We ran DFT-PBEsol on GaPtCa (Pnma) (under uniaxial strain of +1% in the [100] direction) and found that its volume is 19.5 Å3/atom. Experiment gives unstrained GaPtCa (Pnma) a volume of 20.14 Å³/atom (diffraction). We ran DFT-PBE on wurtzite InSb and found that its a is 4.661 angstrom, its c-axis length is 7.670 angstrom, its ρ is 5.444 g/cm^3, its mean nearest-neighbour distance is 2.859 angstrom, its d$_{min}$(Sb–first shell) is 2.859 angstrom and its longest Sb–X distance (X = first-shell neighbor) is 2.869 angstrom. When InSb (P63mc) is measured, a = 4.571, c = 7.522 Å (nanostructure, X-ray diffraction). When InSb (sphalerite, F-43m) is measured, the density is 5778 kg/m³. When RbNaBi2O4 (C2) is calculated with DFT-PBE, the harmonic mean of the directional hole effective masses is 1.993 m0. We ran DFT-PBEsol on Hg$_{3}$Zn$_{2}$SeTe$_{4}$ (Imm2) and found that its ΔH$_{f}$ is -0.25 eV per atom. When V2RuNiSi2 (R3m) is calculated with PET-OMat-S (machine-learned potential) (remark: without LO-TO splitting), the highest phonon wavenumber at q = 0 (without LO–TO splitting) is 300 cm^-1. When LiPSe$_{2}$ (Cc) is calculated with r2SCAN+D3(BJ), the theoretical minimum direct energy gap is 1.039 eV. We ran DFT-r2SCAN on L12 Al$_{3}$Lu and found that its theoretical bandgap is 0.00 eV. Measurements on it find a band gap of 0 eV (a metal, no gap). When Al$_{4}$PSb$_{3}$ (Pmm2) (-1% (001) biaxial strain) is calculated with DFT-PBE, the theoretical bandgap is 0.60 eV. When PbAg$_{2}$O$_{2}$ (C2/c) is calculated with SevenNet-l3i5 (machine-learned potential), the volume is 18.7 Å3/atom. In the lab, it shows a volume of 17.34 Å³/atom (diffraction). When MoN (P6$_{3}$/mmc) (-0.8% (0001) biaxial strain) is calculated with DFT-r2SCAN, the volume is 9.9 Å3/atom. When unstrained MoN (P63mc) is measured, the volume is 10.01 Å³/atom (diffraction). When Ge$_{3}$Hf$_{3}$N$_{8}$ (P$\bar{6}$) (+2% (0001) biaxial strain) is calculated with PET-OMat-S (machine-learned potential), the energy difference ΔE with respect to the unstrained lattice is 9.846 meV atom⁻¹ and the mean in-plane stress σ$_{∥}$ (positive = tensile) is 5.325 GPa. We ran r2SCAN+rVV10 on HgSiNBi (P3m1) and found that its volume is 22.8 Å3/atom. We ran DFT-PBEsol on CsRbPtCl3Br3 (R3m) and found that its volume is 30.3 Å3/atom. When In2Ga3AlAs6 (Cm) (+1.5% biaxial strain in the (001) plane, other dimensions held) is calculated with MACE-MPA-0 (machine-learned potential), the energy difference ΔE with respect to the unstrained lattice is 4.578 meV atom⁻¹ and the mean in-plane stress σ$_{∥}$ (positive = tensile) is 1.835 GPa. We ran DFT-PBE on ZnRhY$_{2}$ (P4/mmm) (+1.5% (001) biaxial strain) and found that its volume is 21.8 Å3/atom. We ran BLYP on NbTiSr$_{2}$O$_{6}$ (P4/mmm) and found that its ΔH$_{f}$ is -3.26 eV per atom. We ran HSE06@PBE on CaMg2As2 (P-3m1) (-0.8% biaxial strain in the (0001) plane) and found that its theoretical minimum direct energy gap is 2.523 eV. When CaMgBiF (P4/nmm) is calculated with optB88-vdW, the ΔH$_{f}$ is -1.98 eV per atom. When L12 ZnPt$_{3}$ is calculated with RPBE (remark: doubtful: it includes the strain energy of another functional's geometry), the ΔH$_{f}$ is -0.36 eV per atom. When ZrSi$_{5}$N$_{8}$ (I$\bar{4}$) is calculated with DFT-r2SCAN (remark: doubtful: it includes the strain energy of another functional's geometry), the ΔH$_{f}$ is -1.18 eV per atom. When a nanosheet of SbTaC$_{2}$ is calculated with HSEsol, the theoretical bandgap is 1.64 eV. We ran DFT-PBEsol on Ni$_{2}$Pd$_{3}$CoSi$_{3}$ (I$\bar{4}$m2) and found that its volume is 14.0 Å3/atom. We ran DFT-PBEsol on AlSb (F-43m) (+0.5% uniaxial strain along [111]) and found that its a is 6.174 angstrom, its ρ is 4.198 g/cm^3, its mean nearest-neighbour distance is 2.672 angstrom, its d$_{min}$(Sb–first shell) is 2.672 angstrom, its longest Sb–X distance (X = first-shell neighbor) is 2.678 angstrom and its average Poisson strain is -0.110 %. As measured, unstrained AlSb (cubic, F-43m) has a density of 4.26 g/cm³ (298 K). As measured, unstrained AlSb (zincblende, F-43m) has a = 6.136 Å (298 K). When Nb$_{3}$TaAs$_{2}$P$_{2}$ (Cm) (-1% (001) biaxial strain) is calculated with PET-OMat-S (machine-learned potential), the energy difference ΔE with respect to the unstrained lattice is 2.667 meV atom⁻¹ and the mean in-plane stress σ$_{∥}$ (positive = tensile) is -2.596 GPa.